Simulation summary

At the DFT (PBEsol) level, tetragonal Ba$_2$VNbO$_6$ (space group P4/mmm) (+1.5% strain applied along the [001] axis) shows a lattice constant a of 4.005 Å, a lattice constant c of 8.148 Å, a density of 6.536 g/cm³, a mean distance to the nearest neighbour of 2.157 Å, a shortest distance from V to its first shell of neighbours of 2.003 Å and a longest distance from V to its first shell of neighbours of 2.067 Å.
According to PET-OMAD-S (machine-learned potential), rhombohedral TaNb$_2$V$_2$N$_5$ (space group R3m) has a volume of 9.7 Å³ per atom.
At the DFT (PBEsol) level, trigonal ZrWMo$_4$N$_6$ (space group P3m1) shows a density of states within about 0.4 eV of the Fermi level of 0.414 states/eV per atom.
At the PBE+rVV10L level, rhombohedral Cd$_2$TiSnO$_6$ (space group R3) (ε$_{biax}$ = +1.6% in the (0001) plane, all other strains zero) shows a computed smallest direct gap of 2.155 eV.
According to DFT (PBE), tetragonal CoNiAl$_4$ (space group P4/nmm) has a density of states within about 0.4 eV of the Fermi level of 0.557 states/eV per atom.
At the DFT (PBEsol) level, tetragonal Ba$_2$FeNbO$_6$ (barium iron niobate) (space group P4/mmm) (+3% strain applied along the [100] axis) (remark: not the ground state) shows a lattice constant c of 8.101 Å, a density of 6.542 g/cm³, a mean distance to the nearest neighbour of 2.134 Å, a shortest distance from Nb to its first shell of neighbours of 1.952 Å, a longest distance from Nb to its first shell of neighbours of 2.053 Å and a mean transverse strain of -0.890 %.
At the r2SCAN meta-GGA level, Y6GaAlN8 (space group C2/m) (remark: doubtful) shows a mean electron mass of 0.30 electron masses.
At the r2SCAN meta-GGA level, a two-dimensional structure of C (carbon) (biaxial strain ε$_∥$ = +0.8%) shows an energy relative to the unstrained cell of 4.236 meV/atom and a mean in-plane stress, positive in tension of 3.307 N/m.
At the DFT (PBE) level, tetragonal HgBa$_2$Ca$_2$Cu$_3$O$_8$ (space group P4/mmm) ((001) biaxial strain, ε = +0.5%) shows a volume of 15.6 Å³ per atom.
According to PET-OMat-S (machine-learned potential), Sr2VSnS6 (space group P-3m1) (at 4.5 GPa) has a volume of 21.4 Å³ per atom.
According to DFT (PBE), monoclinic Li$_2$TaSbN$_4$ (space group C2/m) has a mean electron mass of 0.80 electron masses.
At the DFT (PBEsol) level, monoclinic ordered In$_{0.5}$Al$_{0.5}$GaS$_3$ (space group Cm) (-1.5% strain applied along the [010] axis) (remark: doubtful) shows a hole mass (harmonic mean over directions) of 1.600 m_e.
According to PET-OMat-S+D3(BJ) (machine-learned potential), cubic CaRh$_2$O$_4$ (space group Fd$\bar{3}$m) (applied [001]–[110] shear of +4.5%) has an energy relative to the unstrained cell of 3.879 meV/atom and a shear stress of 2.442 GPa.
According to PET-MAD-S 1.6 (machine-learned potential), rocksalt zirconium nitride ((001) biaxial strain, ε = -1.5%) has a lowest optical phonon at the zone centre (negative if imaginary) of 464.8 cm⁻¹.
According to PBE+U, rhombohedral Sr$_7$MnIr$_2$O$_{12}$ (space group R32) has a volume of 14.7 Å³ per atom.
At the vdW-DF2 level, tetragonal Co$_7$PtPd$_6$ (space group P4/mmm) (pressurized to 16 GPa) shows a net moment of 1.06 μB per atom.
At the DFT (PBEsol) level, tetragonal Na$_2$La$_2$Ti$_3$O$_{10}$ (space group I4/mmm) (pressurized to 2 GPa) shows a lattice constant a of 3.815 Å, a lattice constant c of 28.27 Å, a density of 5.064 g/cm³ and a mean distance to the nearest neighbour of 1.991 Å. Experimentally, Na2La2Ti3O10 (I4/mmm) at ambient pressure has a = 3.835, c = 28.574 Å (diffraction).
At the r2SCAN meta-GGA level, delta-titanium hydride (+1.2% strain applied along the [111] axis) shows a density of states within about 0.2 eV of the Fermi level of 0.519 states/eV per atom, a mean Fermi velocity of 1.921 10⁵ m/s, an energy relative to the unstrained cell of -0.622 meV/atom and a uniaxial stress, positive in tension of -1.346 GPa.
According to PET-OMAD-S (machine-learned potential), cubic LiPdAl$_2$ (space group Fm$\bar{3}$m) has an energy of formation of -0.64 eV per atom.
At the SCAN level, orthorhombic KScHf$_2$O$_6$ (space group Amm2) (remark: doubtful: it includes the strain energy of another functional's geometry) shows an energy of formation of -3.46 eV per atom.
According to r2SCAN meta-GGA, Mg3Zn2O5 (space group R-3m) (-4.5% biaxial strain in the (0001) plane) has a mean electron mass of 0.38 electron masses.
According to PET-OMAD-S (machine-learned potential), trigonal InAl$_2$AsSb$_2$ (space group P3m1) (with the lattice vectors of GaAl$_2$AsSb$_2$) has an elastic constant C44 of 21.33 GPa, a Poisson's ratio (Hill average) of 0.345, a longitudinal speed of sound in a polycrystal of 4.418 km/s, a transverse speed of sound in a polycrystal of 2.150 km/s and an elastic Debye temperature of 240.3 K.
At the DFT (PBEsol) level, tetragonal Hf$_2$ZrSiO$_8$ (space group I$\bar{4}$m2) ((001) biaxial strain, ε = +1.5%) (remark: doubtful) shows a longest distance from O to its first shell of neighbours of 2.082 Å.
At the MACE-MPA-0 (machine-learned potential) level, příbramite (CuSbSe2) (space group Pnma) (+1.5% biaxial strain in the (001) plane) shows an energy relative to the unstrained cell of 2.131 meV/atom and a mean in-plane stress, positive in tension of 0.900 GPa.